[r2SCAN] lithium calcium germanate (space group I-42m) (remark: without LO-TO splitting): maximum zone-center phonon frequency (no LO-TO splitting) = 723 cm^-1
[anisotropic Eliashberg theory in r²SCAN] Ni4Si (space group I4/m): anisotropic Eliashberg Tc (r2SCAN) = 0.0 K
[r2SCAN] cinnabar-type HgSe (space group P3221): incompressibility = 15 GPa [experiment: HgSe (F-43m): bulk modulus 53.8 GPa]
[r²SCAN+rVV10, from the optical spectrum] HfZr5N3 (space group Cmmm): intraband plasma energy ħω_p = 3.91 eV
[fully quasi-harmonic phonons in HSE06 (with r²SCAN's k-mesh correction)] lutetium pyrosilicate (space group C2/m): HSE06 fully quasi-harmonic mean linear CTE at 300 K = 2.3 10⁻⁶/K [experiment: linear thermal expansion coefficient 5.4 10⁻⁶/K (polycrystal, 295 to 1523 K, dilatometry up to 1250 °C)]
[r2SCAN] Sc3Ir4Al (space group Pmmm), (111) slab: E_vac − EF = 3.96 eV
[Boltzmann equation in the hybrid HSE06] Mg2VO3 (space group P-3m1) (remark: without scattering by spins): max-to-min anisotropy ratio of the phonon thermal conductivity at 300 K from HSE06 BTE calculations = 1.35, HSE06-BTE phonon thermal conductivity at 300 K, minimised over all directions = 23.77 W/mK, average κL at 300 K (HSE06, BTE) = 29.33 W/mK, average lattice thermal conductivity at 300 K for a grain size of 50 nm (HSE06) = 16.2 W/mK
[HSE06] CaMnTe2 (space group R-3m): calculated bandgap energy = 1.93 eV
[HSE06] Ca3TaN3 (space group Cmcm): calculated direct band gap = 1.19 eV
[r²SCAN+U] molybdenum dioxide (space group Pnma): average volume per atom = 11.9 Å3/atom [experiment: MoO2 (P21/c): volume 10.96 Å³/atom (diffraction)]
[a learned potential, harmonic, on a structure that the potential relaxed and DFT didn't] Al4AsP3 (space group P-43m): frequency of the softest zone-centre optic mode with a machine-learning interatomic potential (negative when imaginary) = 127 cm^-1, ML-potential frequency of the top Gamma-point phonon excluding the LO shift = 437 cm^-1, minimum phonon frequency over cell-doubling q-points with a machine-learned interatomic potential (negative values denote imaginary frequencies) = 88 cm^-1, MLIP minimum phonon frequency ω_min (negative if imaginary, otherwise 0) = 0 cm^-1, highest phonon frequency from a machine-learned interatomic potential = 498 cm^-1, mean phonon frequency ⟨ω⟩ (MLIP) = 295 cm^-1
[HSE06] IrSb2 (space group P2_1/c): calculated direct band gap = 1.07 eV
[r²SCAN+rVV10] CaLa2Sb2 (space group P4/mbm): net magnetic moment μ = 0.00 μB per atom
[r²SCAN, from the optical spectrum] TbZnSn2 (space group P4/nmm): intraband plasma energy ħω_p = 5.18 eV
[HSE06] Cd2ZnTe2Se (space group Cmc2_1): calculated bandgap energy = 1.69 eV
[r²SCAN+rVV10] KTlS3 (space group Cmc2_1): E_form = -0.60 eV per atom
[PBE0] BaSr4O5 (space group C2/m): calculated bandgap energy = 5.14 eV
[r²SCAN+rVV10] Si2Te (space group Cmcm): phonon mean free path at 50% cumulative lattice thermal conductivity at 300 K (BTE, r2SCAN) = 36.3 nm, four-phonon contribution to the total scattering rate of heat-carrying phonons at 300 K (BTE, r2SCAN) = 11.0 %
[r2SCAN] Sr2CuZn2P3 (space group P6_3/mmc): E_form = -0.89 eV per atom
[an optimally tuned hybrid (PBE-based)] Cu2CdGeTe2S2 (space group C2): optimally tuned αSR = 26.6 %, spread of the WF selected for tuning = 0.72 Å²
[r2SCAN] orthorhombic BaSi2 (space group Pnma), temperature: 300, carriers: electrons, doping: 19: electron mobility μe at 300 K along the second-highest-mobility axis (AMSET) = 34 cm²/Vs, relative contribution of polar optical phonons to electron scattering in the pure crystal at 300 K = 96 %, 1/τ_POP (electrons, pure crystal, 300 K) = 72.4 per ps, AMSET-calculated mobility at 300 K for an electron concentration of 10¹⁹ cm⁻³ = 53 cm²/Vs, electrical conductivity σ calculated with AMSET for 10¹⁹ cm⁻³ electron doping at 300 K = 84 S/cm, peak n-type thermoelectric power factor S²σ at 300 K along the most favorable axis, from AMSET = 41.8 μW/(cm K²)
[PBE0] Bi2O2(TeO3) (space group Aem2) (remark: without LO-TO splitting): maximum zone-center phonon frequency (no LO-TO splitting) = 793 cm^-1 [experiment: Bi2O2(TeO3) (Aem2): highest zone-centre phonon 762 cm⁻¹ (nanostructure, 20 nm, Raman)]
[Boltzmann equation in PET-MAD, on a structure that the potential relaxed and DFT didn't] MgZnTeSe (space group R3m), temperature: 300: average κL at 300 K (MLIP, BTE) = 8.00 W/mK, κph at 300 K along the most thermally conductive direction, from the BTE using a machine learning potential (MLP) = 8.12 W/mK, lowest directional lattice thermal conductivity at 300 K from the Boltzmann transport equation with a machine-learning interatomic potential = 7.94 W/mK, κL anisotropy (max/min) at 300 K from the phonon BTE with an ML potential = 1.02, Tr(κL)/3 of the isotope-pure crystal at 300 K from the phonon Boltzmann equation with an ML interatomic potential = 8.40 W/mK, average phonon linewidth-to-frequency ratio at 300 K from the Boltzmann transport equation with a machine-learned interatomic potential = 1.28 %
[strained cells' stresses (r²SCAN)] orthorhombic magnesium germanium nitride (space group Pna2_1): longitudinal elastic constant cl (input to AMSET) = 285 GPa